Calculated properties

YIG (Y₃Fe₅O₁₂) | r2SCAN meta-GGA | longitudinal elastic wave velocity 7.20 km/s | shear wave velocity 3.82 km/s | θD 559 K [observed: longitudinal speed of sound 7.29 km/s (garnet), transverse speed of sound 3.886 km/s (garnet, 293 K, Hill average of single-crystal elastic constants, ultrasonic pulse), Debye temperature 560 K (from elastic constants)]
DyCuGe in P6₃mc | rev-vdW-DF2 | longitudinal elastic wave velocity 4.41 km/s | shear wave velocity 2.57 km/s | θD 318 K